DFT results

At the r2SCAN meta-GGA level, SrPd2Ga2 (I4/mmm) shows a V/N of 20 A^3/atom.

At the DFT (PBE) level, MgZrNi2Sb2 (P-4m2) shows a V/N of 19 A^3/atom.

According to r2SCAN+U, NiFe2TiO6 (R3) has a V/N of 10 A^3/atom.

At the DFT (PBE) level, Ta2WB2 (Cmmm) shows a V/N of 12 A^3/atom.

At the DFT (PBE) level, TiVN2 (R-3m) (treated as non-magnetic) shows a V/N of 9 A^3/atom.

At the r2SCAN meta-GGA level, TbAu2Pb5 (P4/nmm) shows a V/N of 27 A^3/atom.

According to DFT (PBE), BPO3F2 (Cc) has a V/N of 13 A^3/atom.

At the r2SCAN meta-GGA level, Cs2LiLuF6 (Fm-3m) shows a V/N of 17 A^3/atom.

According to r2SCAN meta-GGA, ZrFe5 (F-43m) has a V/N of 14 A^3/atom.

At the r2SCAN meta-GGA level, Li6TbCd (P4/nmm) shows a V/N of 22 A^3/atom.

At the r2SCAN meta-GGA level, MgIrSn4 (I4/mcm) shows a V/N of 22 A^3/atom.

At the r2SCAN meta-GGA level, ReRuSiP (Pmc21) shows a V/N of 14 A^3/atom.

According to r2SCAN+rVV10, BaNi2GeP (Cmcm) (treated as non-magnetic) has a V/N of 19 A^3/atom.

According to r2SCAN meta-GGA, ordered MnSe0.5S0.5 (P4/nmm) has a V/N of 23 A^3/atom.

According to r2SCAN+U, HgFe2NbO6 (Immm) has a V/N of 19 A^3/atom.

According to r2SCAN+rVV10, Rb2CuInCl6 (R3) has a V/N of 26 A^3/atom.

At the r2SCAN meta-GGA level, LiEuSb (P63/mmc) shows a V/N of 26 A^3/atom.

According to r2SCAN+U, Li2CaTiO4 (Pc) has a V/N of 12 A^3/atom.

According to r2SCAN+rVV10, TlBa2TaO6 (I4/m) has a V/N of 15 A^3/atom.

According to r2SCAN meta-GGA, CuGa5S4 (I-4) has a V/N of 21 A^3/atom.

In experiments on NaB3O5 (P21/c), the volume is 11.12 Å³/atom (diffraction). According to r2SCAN meta-GGA, NaB3O5 (P21) has a V/N of 10 A^3/atom.

According to r2SCAN meta-GGA, NaMoO2 (C2/m) has a V/N of 11 A^3/atom.

According to r2SCAN meta-GGA, WRe2C (Pnma) has a V/N of 12 A^3/atom.

At the DFT (PBE) level, Co2HfSi (Fm-3m) shows a V/N of 13 A^3/atom.